crystal & symmetry & case & theory & result & expt. \\
\hline
CaMgTl$_{2}$BrCl$_{5}$ & P1 & - & DFT (PBEsol) & ρ 4.555 g/cc; mean nearest-neighbour distance 2.667 angstrom; unit-cell parameter a 7.027 angstrom; cell length b 7.032 angstrom; length of lattice vector c 7.305 angstrom; average distance between Cl and its 2 nearest neighbours 2.580 angstrom & - \\
Mo$_{2}$GaC & P$\bar{6}$m2 & - & r2SCAN meta-GGA & ρ 8.721 g/cc; mean nearest-neighbour distance 2.314 angstrom; unit-cell parameter a 2.912 angstrom; length of lattice vector c 7.096 angstrom; shortest distance between molybdenum and a neighbouring atom 2.168 angstrom & Mo2GaC (P63/mmc): density = 8.79 g/cm³ (theoretical density from lattice parameters) \\
CaLa$_{2}$SnO$_{6}$ & R3 & - & r2SCAN meta-GGA & ρ 6.086 g/cc; mean nearest-neighbour distance 2.151 angstrom; unit-cell parameter a 5.910 angstrom; length of lattice vector c 14.41 angstrom; average distance from the Ca site to its 6 nearest neighbors 2.295 angstrom & - \\
La4O2TeS3 & Cm & - & r2SCAN meta-GGA & ρ 5.576 g/cc; mean nearest-neighbour distance 2.624 angstrom; unit-cell parameter a 13.60 angstrom; cell length b 6.049 angstrom; length of lattice vector c 6.698 angstrom; lattice parameter β (conventional cell) 118.7 deg & - \\
RbRhS2 & P-3m1 & - & r2SCAN meta-GGA & ρ 4.908 g/cc; mean nearest-neighbour distance 2.632 angstrom; unit-cell parameter a 3.680 angstrom; length of lattice vector c 7.285 angstrom; average distance from the Rb site to its 8 nearest neighbors 3.363 angstrom & - \\
BaPt$_{4}$Cd & F$\bar{4}$3m & (001) biaxial strain, ε = -1% & r2SCAN meta-GGA & ρ 14.69 g/cc; mean nearest-neighbour distance 2.861 angstrom; distance from barium to the closest atom in its first coordination shell 3.203 angstrom; distance from Ba to its farthest first-shell neighbor 3.357 angstrom; strain perpendicular to the (001) plane 1.151 % & - \\
CaMgZn$_{2}$Al$_{2}$ & P$\bar{3}$m1 & - & r2SCAN meta-GGA & ρ 3.479 g/cc; mean nearest-neighbour distance 2.726 angstrom; unit-cell parameter a 4.396 angstrom; length of lattice vector c 7.106 angstrom; average distance from the Ca site to its 14 nearest neighbors 3.301 angstrom & - \\
CaYIr$_{4}$ & F$\bar{4}$3m & (001) biaxial strain, ε = +1% & DFT (PBEsol) & ρ 14.08 g/cc; mean nearest-neighbour distance 2.790 angstrom; distance from calcium to the closest atom in its first coordination shell 3.080 angstrom; distance from Ca to its farthest first-shell neighbor 3.252 angstrom; strain perpendicular to the (001) plane -1.101 % & - \\
TiGe & Immm & - & DFT (PBEsol) & ρ 6.170 g/cc; mean nearest-neighbour distance 2.628 angstrom; unit-cell parameter a 2.881 angstrom; cell length b 8.091 angstrom; length of lattice vector c 11.13 angstrom; average distance from the Ti site to its 4 nearest neighbors 2.658 angstrom & TiGe (orthorhombic, Pmm2): density = 5.86 g/cm³ \\
Nb2Ti3Mn & R-3m & - & r2SCAN meta-GGA & ρ 6.577 g/cc; mean nearest-neighbour distance 2.523 angstrom; unit-cell parameter a 5.480 angstrom; length of lattice vector c 11.20 angstrom; average distance from the Nb site to its 16 nearest neighbors 3.075 angstrom & - \\
L21 Rh$_{2}$CuSn & - & - & r2SCAN meta-GGA & ρ 11.01 g/cc; mean nearest-neighbour distance 2.668 angstrom; unit-cell parameter a 6.163 angstrom; average distance from the Sn site to its 8 nearest neighbors 2.668 angstrom & a = 6.146 Å (diffraction) \\
Ba$_{2}$LiAgP$_{2}$ & C2/m & - & HSE06 hybrid DFT & ρ 4.848 g/cc; mean nearest-neighbour distance 2.851 angstrom; unit-cell parameter a 19.28 angstrom; cell length b 4.501 angstrom; length of lattice vector c 7.788 angstrom; lattice parameter β (conventional cell) 113.8 deg & - \\
CdHg$_{3}$Se$_{2}$STe & Cm & - & r2SCAN meta-GGA & ρ 7.163 g/cc; mean nearest-neighbour distance 2.632 angstrom; unit-cell parameter a 8.795 angstrom; cell length b 8.767 angstrom; length of lattice vector c 6.204 angstrom; lattice parameter β (conventional cell) 90.11 deg & - \\
GeB & Iba2 & - & r2SCAN meta-GGA & ρ 5.223 g/cc; mean nearest-neighbour distance 1.922 angstrom; unit-cell parameter a 5.394 angstrom; cell length b 6.420 angstrom; length of lattice vector c 6.128 angstrom; average B-site bond length (first coordination sphere) 1.785 angstrom & - \\
Zr$_{2}$Ga & I4/mmm & - & r2SCAN meta-GGA & ρ 6.965 g/cc; mean nearest-neighbour distance 2.905 angstrom; unit-cell parameter a 3.601 angstrom; length of lattice vector c 9.272 angstrom; average distance from the Zr site to its 14 nearest neighbors 3.182 angstrom & - \\
Rb$_{2}$PtO$_{2}$ & Immm & - & r2SCAN meta-GGA & ρ 7.270 g/cc; mean nearest-neighbour distance 2.404 angstrom; unit-cell parameter a 3.241 angstrom; cell length b 6.157 angstrom; length of lattice vector c 9.111 angstrom; average distance from the O site to its 2 nearest neighbors 2.073 angstrom & - \\
VMoP$_{2}$ & Pmm2 & periodic 3/3 multilayer & r2SCAN meta-GGA & ρ 6.261 g/cc; mean nearest-neighbour distance 2.406 angstrom; unit-cell parameter a 3.151 angstrom; cell length b 9.547 angstrom; length of lattice vector c 5.523 angstrom; average distance between Mo and its 6 nearest neighbours 2.447 angstrom & - \\
Ag$_{2}$SbAlSe$_{4}$ & I$\bar{4}$ & - & r2SCAN meta-GGA & ρ 5.088 g/cc; mean nearest-neighbour distance 2.516 angstrom; unit-cell parameter a 6.103 angstrom; length of lattice vector c 11.92 angstrom; average distance from the Se site to its 4 nearest neighbors 2.629 angstrom & - \\
PoAlGaO$_{4}$ & I$\bar{4}$m2 & - & r2SCAN meta-GGA & ρ 4.632 g/cc; mean nearest-neighbour distance 1.862 angstrom; unit-cell parameter a 7.099 angstrom; length of lattice vector c 5.260 angstrom; average distance from the O site to its 2 nearest neighbors 1.815 angstrom & - \\
Ti4GaC2P & P-6m2 & - & r2SCAN meta-GGA & ρ 4.998 g/cc; mean nearest-neighbour distance 2.267 angstrom; unit-cell parameter a 3.129 angstrom; length of lattice vector c 12.39 angstrom; average distance from the Ga site to its 12 nearest neighbors 2.975 angstrom & - \\
LaPtSn$_{3}$ & I4mm & - & r2SCAN meta-GGA & ρ 8.884 g/cc; mean nearest-neighbour distance 2.800 angstrom; unit-cell parameter a 4.893 angstrom; length of lattice vector c 10.78 angstrom; average Sn-site bond length (first coordination sphere) 2.875 angstrom & - \\
NiAgTe & P4/nmm & - & r2SCAN meta-GGA & ρ 8.733 g/cc; mean nearest-neighbour distance 2.666 angstrom; unit-cell parameter a 4.263 angstrom; length of lattice vector c 6.154 angstrom; average distance from the Ag site to its 10 nearest neighbors 2.928 angstrom & - \\
MgAgInSn & Cm & - & DFT (PBEsol) & ρ 6.441 g/cc; mean nearest-neighbour distance 2.781 angstrom; unit-cell parameter a 7.692 angstrom; cell length b 5.101 angstrom; length of lattice vector c 5.369 angstrom; lattice parameter β (conventional cell) 116.5 deg & - \\
LaNi$_{5}$Al$_{2}$ & I4/mmm & - & r2SCAN meta-GGA & ρ 7.433 g/cc; mean nearest-neighbour distance 2.515 angstrom; unit-cell parameter a 3.948 angstrom; length of lattice vector c 13.94 angstrom; average Ni-site bond length (first coordination sphere) 2.729 angstrom & - \\